Task: estimate the PET-OMat-S (machine-learned potential) result for ScInSe$_{2}$ (P4/mmm).
Answer: E$_{form}$ -0.93 eV per atom

Q: What does PBEsol give for SnLaO$_{2}$Br (Fmm2)?
A: The volume is 19.2 A^3/atom.

Task: estimate the HSE06 result for Zn$_{2}$Cd$_{4}$S$_{3}$Te$_{3}$ (Cm).
Answer: minimum distance from S to its nearest neighbors 2.438 Å and longest S bond length in the first coordination shell 2.592 Å

Q: What does DD-PBE0 give for C6H8N2O2 (P21/c) (at 1.5 GPa)?
A: The theoretical minimum vertical band gap is 4.338 eV.

Task: estimate the OFR2 result for VMo$_{3}$Se$_{4}$Te$_{4}$ (Pm) (uniaxially strained by -4.5% along [010]).
Answer: near-Fermi-level density of states (DOS, window half-width ≈ 0.4 eV) 0.399 states/eV per atom

Task: estimate the PBEsol result for ZnAl2SnN4 (Pm).
Answer: volume 11.9 A^3/atom

Q: What does PBEsol give for PbLa$_{3}$B (Pm$\bar{3}$m)?
A: The density ρ is 7.261 g/cm^3, the mean nearest-neighbour (NN) spacing is 2.845 Å, the length of lattice vector a is 5.255 Å and the La-site bond length averaged over the 2 nearest neighbours is 2.628 Å.

Task: estimate the HISS result for C8H5ClN4 (P-1) (at 4.5 GPa).
Answer: theoretical band gap 3.43 eV

Q: What does PBEsol give for Pt$_{3}$SSe$_{3}$Te$_{2}$ (Cm) (-1% isotropic strain within the (001) plane)?
A: The longest S bond length in the first coordination shell is 2.419 Å and the ε$_{zz}$ (z normal to the (001) plane) is 1.637 %.

Q: What does MACE-MPA-0 (machine-learned potential) give for Pt$_{2}$Mn (I4$_{1}$/amd)?
A: The volume is 15.3 A^3/atom.

Q: What does r2SCAN give for ScY$_{2}$LaP$_{4}$ (Imma)?
A: The volume is 23.3 A^3/atom.

Q: What does HSE06 give for Cu2STe (I-42d)?
A: The theoretical band gap is 0.00 eV.

Q: What does r2SCAN give for Cu$_{4}$Pt$_{5}$Rh (P4/mmm)?
A: The bulk modulus B$_{0}$ is 225 GPa.

Task: estimate the r2SCAN+rVV10 result for Al$_{6}$PtRh$_{5}$ (Cmmm).
Answer: near-Fermi-level density of states (DOS, window half-width ≈ 0.4 eV) 0.306 states/eV per atom

Task: estimate the PBE0 result for LiNbO3-type MnTiO$_{3}$ (-2.4% isotropic strain within the (0001) plane).
Answer: theoretical minimum vertical band gap 3.702 eV and largest atomic spin magnetic moment 4.077 μ_B
In experiments on unstrained MnTiO3 (R3c), the ordered moment is 3.9 μB (for Mn, 2 K, neutron diffraction).

Q: What does rSCAN give for AgHf (P4/nmm) (shear strain of +2.25% between the [100] and [001] directions)?
A: The near-Fermi-level density of states (DOS, window half-width ≈ 0.2 eV) is 0.520 states/eV per atom, the mean carrier speed at the Fermi energy is 4.793 10⁵ m/s, the E$_{strained}$ − E$_{unstrained}$ is 2.337 meV/atom and the shear stress is 1.715 GPa.

Task: estimate the MACE-MPA-0 (machine-learned potential) result for CoRhMnSi (F$\bar{4}$3m).
Answer: volume 12.4 A^3/atom

Task: estimate the LDA result for HfTiBr6 (Fm-3m) (remark: not the ground state).
Answer: magnetic moment per atom 0.24 μ_B/atom

Q: What does N12-SX give for RbLi2BrCl2 (Immm) (+1.6% uniaxial strain along [010], other dimensions held)?
A: The conduction-band effective mass is 0.41 m_e.

Task: estimate the HSEsol result for CoCr$_{3}$ (Pm$\bar{3}$n).
Answer: theoretical band gap 0.00 eV

Q: What does HSE06 give for CdAg$_{2}$AuSc$_{4}$ (R$\bar{3}$m)?
A: The lowest zone-center optical phonon frequency (negative if imaginary) is 40.84 1/cm.

Q: What does PBEsol+DMFT give for CrTi$_{3}$Se$_{8}$ (P$\bar{3}$m1)?
A: The largest paramagnetic-state d-shell local moment at long times is 2.959 μ_B and the largest unscreened (instantaneous) d-shell local moment is 3.241 μ_B.

Task: estimate the r2SCAN+SOC result for Pd$_{3}$Y$_{2}$Zn (P4/mmm).
Answer: E$_{form}$ -0.76 eV per atom

Q: What does TM give for Y$_{2}$AsTe (R$\bar{3}$m)?
A: The volume is 26.3 A^3/atom.

Task: estimate the r2SCAN result for MgPbSeTe (Pmn2$_{1}$).
Answer: density ρ 5.824 g/cm^3, mean nearest-neighbour (NN) spacing 2.733 Å, length of lattice vector a 4.484 Å, unit-cell parameter b 11.31 Å, cell parameter along the c axis 4.927 Å and Pb-site bond length averaged over the 4 nearest neighbours 3.148 Å

Q: What does PET-OMAD-S (machine-learned potential) give for Cu2CdSiSe2Te2 (Fmm2)?
A: The volume is 24.6 A^3/atom.

Q: What does r2SCAN give for TiIrSi (Pnma) (+1% uniaxial strain along [001])?
A: The theoretical band gap is 0.00 eV.

Q: What does PET-OMat-S (machine-learned potential) give for VRuLaSi$_{2}$ (I$\bar{4}$m2)?
A: The bulk modulus B$_{0}$ is 116 GPa.

Q: What does r2SCAN give for Co$_{2}$Sc (Fd$\bar{3}$m) (FM ordering) (remark: doubtful: it includes the strain energy of another functional's geometry)?
A: The E$_{form}$ is -0.29 eV per atom.
When Co2Sc (Fd-3m) is measured, the formation enthalpy is -97.5 kJ/mol, or -0.337 eV per atom (give or take 0.022, by direct synthesis calorimetry).

Task: estimate the SevenNet-l3i5 (machine-learned potential) result for RuRbO$_{3}$ (R$\bar{3}$m).
Answer: Voigt–Reuss–Hill shear modulus 17.99 GPa, modulus of elasticity (Hill average) 48.62 GPa, Poisson's ratio (Hill) 0.351, longitudinal sound velocity v$_{l}$ (polycrystalline) 3.984 km/s, transverse elastic wave velocity in the polycrystal 1.910 km/s and Debye characteristic temperature from elastic data 254.8 K

Task: estimate the HSE06 result for Sn7Si2C3 (P3m1) (at 6 GPa).
Answer: theoretical band gap 0.00 eV

Task: estimate the r2SCAN result for Au$_{2}$Nb$_{3}$ (I4/mmm) (uniaxially strained by -1.5% along [001]).
Answer: strain averaged over the two transverse directions 0.503 %